Computed values

monoclinic Mg₆HfV₂O₁₀ (magnesium hafnium vanadium oxide) (P2₁/m) by r2SCANh -> enthalpy of formation -2.97 eV per atom
hexagonal WTeSe (P6̄m2) by HSE06+D3 -> atomic volume 20.9 Å³/atom
trirutile Ta₂VO₆ by a learned potential, harmonic, on a structure that the potential relaxed and DFT didn't -> frequency of the softest zone-centre optic mode with a machine-learning interatomic potential (negative when imaginary) 35 1/cm, MLIP highest zone-center phonon frequency without the non-analytical correction 862 1/cm, lowest vibrational wavenumber among modes that double the unit cell (machine-learned force field, negative when imaginary) 26 1/cm, MLIP minimum phonon frequency ω_min (negative if imaginary, otherwise 0) 0 1/cm, phonon ω_max (MLIP) 862 1/cm, average phonon frequency from a machine-learning interatomic potential 373 1/cm
orthorhombic Zn₂Ga₂O₅ (zinc gallium oxide) (Cmcm) by DFT-HSE06 -> atomic volume 12.1 Å³/atom
YGa2 (P6/mmm) by DFT-r2SCAN -> majority-minus-minority spin polarisation of the current 0.00 %, lowest plasma frequency ω_p along any direction 4.18 eV, intraband plasma frequency maximised over crystal directions 5.05 eV, resistivity–mean free path product 15.7 10⁻¹⁶ Ω m², product of bulk resistivity and mean free path along the most favourable axis 14.5 10⁻¹⁶ Ω m², worst-axis ρλ product 18.8 10⁻¹⁶ Ω m²
calcite-type scandium orthoborate by r2SCAN, at 300 K with vibrations -> vibrationally corrected r²SCAN volume at room temperature 10.12 Å³/atom; vs lab value: volume 9.93 Å³/atom (diffraction)
tetragonal Mg₅V₆O₁₀F₂ (P4/mmm) by r2SCAN+U -> bulk modulus B 158 GPa
MgZn2BeO4 (I-42m) by DFT-r2SCAN -> modulus of elasticity in shear 62 GPa, Young's modulus 164 GPa
hexagonal Pa₃Tc₂CoSn₃ intermetallic (P6̄2m) by DFT-r2SCAN -> net spin moment 0.00 μB/atom
B2F4 (P21/c) by BSE on r2SCAN -> B K-edge XLD 19.10 Mb
rhombohedral YZr₃Rh₃PtSb₄ (R3m) by DFT-r2SCAN -> theoretical Kane energy E_P of the lowest direct interband transition 0.10 eV
AlGe2As (Pmn21), (010) surface by DFT-r2SCAN -> γ_surf 0.85 J m-2